DFT results

LDA gives the (110) face of orthorhombic Mo₃GeSi₅ (Imm2, #44) (12.2 Å thick layer) a density of states within about 0.2 eV of the Fermi energy of 0.344 states/eV per atom.
PET-OMat-S (machine-learned potential) predicts that orthorhombic ordered Rb₀.₅K₀.₅Na₀.₅Li₀.₅Te (Pmm2, #25) has a volume of 35 Å3/atom.
PBEsol+DMFT predicts that monoclinic Pd₃CuAgSb (Pm, #6) has a max. long-lived d moment (PM state) of 0.021 Bohr magnetons, a maximum equal-time d-shell moment of 0.659 Bohr magnetons and a quasiparticle mass enhancement 1/Z of 1.018.
r2SCAN predicts that Fe substituting for Cr in Hf2CrN3 (P-3m1) (1 in 8) has a unit cell dimension a of 3.160 angstrom, a c of 14.87 angstrom, an average of the 6 shortest interatomic distances from the doping site of 2.229 angstrom and an atomic volume change ΔΩ/Ω_0 of 0.416 %.
LDA+SOC gives the (010) surface of Ga (Cmcm) (4.0 Å film) a theoretical VBM–CBM gap of 0.0 eV. In the lab, bulk Ga (Cmce) shows a band gap of 0 eV (a metal, no gap).
r2SCAN+D3(BJ)-ATM gives a neutral vacancy on the calcium sublattice in orthorhombic CaLaGaSi (Amm2, #38) (28-atom host supercell, chemical potentials taken from the elemental phases) (remark: doubtful: it includes the strain energy of another functional's geometry) a defect formation enthalpy ΔH_f of 2.7 eV.
PBEsol gives Sr2Pd4InGa (C2/c) a volume of 22 Å3/atom.
mBJ gives In4Al3P6Sb (P1) a theoretical largest energy gap near the Fermi level of 1.798 eV and a theoretical ε(lowest unoccupied) − ε(highest occupied) of 1.798 eV.
AM05 predicts that the (101̄0) face of hexagonal Ti₃In₃Al₂ (P6̄2m, #189) (12.8 Å thick layer) (remark: doubtful: it includes the strain energy of another functional's geometry) has a surface formation energy of 1.5 J/m2.
HSE06 predicts that Mo substituting for Si in Hf3Si2 (P4/mbm) (1 in 12) has a density of states within about 0.4 eV of the Fermi energy of 0.470 states/eV per atom.
HSE06 gives a (101) film of Nb2Cu (about 8 Å thick, with Ni for the outermost Cu) a theoretical VBM–CBM gap of 0.0 eV.
HSE06 predicts that a neutral vacancy on the copper sublattice (7-fold site) in trigonal ordered YCuGe₀.₅Sn₀.₅ (P3m1, #156) (supercell size: 24 atoms) has a density of states within about 0.4 eV of the Fermi energy of 0.180 states/eV per atom.
r2SCAN gives a neutral S vacancy (site 3 of 6) in a sheet of Hf2S3Se (36-atom cell) a distance between the outermost atomic planes of 3.250 angstrom, a mean radial displacement of the defect's first coordination shell (positive outward) of 0.367 angstrom and a largest host-atom relaxation distance of 0.371 angstrom.
HSE06+D3(BJ) gives HgS (Pnma) a harmonic mean of the directional hole effective masses of 0.715 m_e.
TM predicts that a neutral vacancy on the silicon sublattice (site 3 of 6) in tetragonal Si₅C (P4̄m2, #115) (supercell size: 48 atoms) (remark: doubtful) has a density of states within about 0.4 eV of the Fermi energy of 0.138 states/eV per atom.
WC gives the (110) face of L21 TiCo₂Al (4.1 Å thick layer) a theoretical VBM–CBM gap of 0.0 eV.
LDA predicts that a neutral indium antisite on the magnesium site in orthorhombic MgInBr₃ (Pnma, #62) (supercell size: 40 atoms) (remark: doubtful) has a total magnetic moment per cell of 0.317 Bohr magnetons and a max. atomic spin moment m_s of 0.114 Bohr magnetons.
PBEsol predicts that Cu substituting for Ni in MnNi2Al4 (R-3m) (1 in 8) has a unit cell dimension a of 4.043 angstrom, a c of 19.57 angstrom, an average of the 11 shortest interatomic distances from the doping site of 2.590 angstrom and an atomic volume change ΔΩ/Ω_0 of 0.438 %.
LDA predicts that the (112̄0) face of rhombohedral Pb₂Cd₂SnSe₅ (R3̄m, #166) (8.4 Å thick layer) has a VBM depth below vacuum of 4.8 eV.
HSE06 gives gold substituting for zinc (next to 5 Ir, 1 Sr and 4 Zn) in monoclinic SrIr₅Zn₇ (C2, #5) (substituted fraction x = 1/14) (remark: doubtful: it includes the strain energy of another functional's geometry) a substitution energy E_sub of 0.6 eV.
HSE06 predicts that the (110) face of tetragonal TiNbPdZn (P4mm, #99) (5.9 Å thick layer) has a WF of 4.0 eV.
BEEF-vdW gives westerveldite (iron arsenide) (remark: not the ground state) a theoretical VBM–CBM gap of 0.0 eV. Experiment gives it a band gap of 0 eV (metallic, no gap).
r2SCAN gives Rh substituting for Sr (10-fold site) in Sr3V2O8 (R-3m) (1 in 6) a total magnetic moment per cell of 3 Bohr magnetons.
LDA gives PtCoGe (P3m1) (remark: doubtful: it includes the strain energy of another functional's geometry) a formation energy of -0.2 eV atom⁻¹.